Simulation summary

SiSeS in I2_12_12_1, orthorhombic / DFT (r2SCAN) / compression modulus 27 GPa
W3MoAl2C2 in P3m1, trigonal / TM / electronic density of states near the Fermi level (within about 0.2 eV) 0.591 states/eV per atom
Cd5BeS4Se2 in Pmm2, orthorhombic / DFT-PBEsol / atomic volume 23.7 Å³/atom
gallium orthovanadate (GaVO4) in I-4, tetragonal / PET-MAD-S 1.6 (machine-learned potential) / compression modulus 10 GPa
SrThBr6 in C2/m, monoclinic, in the CaThBr6 lattice / rVV10 / lowest ω_opt(Γ) (< 0 if imaginary) 16.97 cm⁻¹
rock salt magnesia, [001]–[110] shear strain: +4.5% / DFT (LDA) (remark: without LO-TO splitting) / highest-frequency Γ mode without LO–TO splitting 418 cm⁻¹ [experiment: unstrained MgO (rocksalt, Fm-3m): highest zone-centre phonon 396 cm⁻¹ (single crystal, 300 K, infrared spectroscopic ellipsometry)]
Sr4ZnCdP2As2 in Pm, monoclinic / r2SCANh / computed minimum direct band gap 1.210 eV
BiScO2S in P4mm / DFT (r2SCAN) / lowest ω_opt(Γ) (< 0 if imaginary) 30.00 cm⁻¹ / mean electronic dielectric constant ε∞ 6.569 / directionally averaged long-wavelength refractive index 2.563 / birefringence Δn (ne − no) -0.326